{"compound": "ordered AlTe0.5Se0.25S0.25", "space_group": "No. 156", "method": "HSE06@PBE", "calculated band gap [eV]": 1.55}
{"compound": "cubic TaNaO3", "space_group": "No. 221", "method": "GW (G₀W₀@PBE)", "calculated smallest direct gap [eV]": 4.273, "measured": "TaNaO3 (Pnma): optical gap 4.0 eV (at room temperature, from the onset of optical absorption)"}
{"compound": "Ge2ZrSnO6", "space_group": "No. 123", "method": "PBE", "mean electron effective mass [electron masses]": 0.31}
{"compound": "AuCu6", "space_group": "R-3m", "system": "-0.5% uniaxial strain along [0001]", "method": "RPBE", "density of states within about 0.2 eV of the Fermi level [states/eV per atom]": 0.302}
{"compound": "Ga7AsSb6", "space_group": "No. 160", "method": "PBE", "remark": "doubtful", "density of states within about 0.4 eV of the Fermi level [states/eV per atom]": 0.049}
{"compound": "2H-GaP", "system": "-1.6% axial strain in the [0001] direction", "method": "r2SCAN", "energy relative to the unstrained cell [meV/atom]": 3.191, "uniaxial stress, positive in tension [GPa]": -3.039}
{"compound": "Al2Cu", "space_group": "No. 139", "method": "PBE+SOC", "remark": "doubtful", "mean Fermi velocity [10⁵ m/s]": 10.26}
{"compound": "Sn2Cu3Ag3", "space_group": "No. 25", "system": "(001) biaxial strain, ε = +0.75%", "method": "PBEsol", "density of states within about 0.2 eV of the Fermi level [states/eV per atom]": 0.257, "energy relative to the unstrained cell [meV/atom]": 0.446, "mean in-plane stress, positive in tension [GPa]": 0.752}